DFT results

| crystal | space group | case | theory | remark | result | measured |
|---|---|---|---|---|---|---|
| zinc indium telluride (ZnIn2Te4) | I-4, #82 | neutral vacant In site (Vac_In) (site 1 of 2), simulation box of 35 atoms | r²SCAN0 | doubtful: differences from other cells or methods may come from unequal k-meshes, smearings or other settings | calculated largest spacing between adjacent energy levels near the Fermi level 1.167 eV; calculated occupied-unoccupied gap 1.167 eV; net spin magnetization integrated over the cell 3 Bohr magnetons; maximum atom-resolved spin moment 0.340 Bohr magnetons | undoped ZnIn2Te4 (I-4): band gap 1.4 eV (roughly, a direct gap, at an unstated temperature, by optical absorption) |
| monoclinic sodium hydroxide | P21/m, #11 | - | PBE | - | calculated largest spacing between adjacent energy levels near the Fermi level 3.090 eV; calculated occupied-unoccupied gap 3.090 eV | - |
| W2S3Se | Cm, #8 | As on the S site (As_S) (site 3 of 3), 1/18 substitution | r²SCAN+D3(BJ) | - | calculated largest spacing between adjacent energy levels near the Fermi level 0.982 eV; calculated occupied-unoccupied gap 0.000 eV | - |
| PZT 50/50 (Pb2ZrTiO6) | Pmm2, #25 | - | PBE0 | - | calculated largest spacing between adjacent energy levels near the Fermi level 4.445 eV; calculated occupied-unoccupied gap 4.445 eV | - |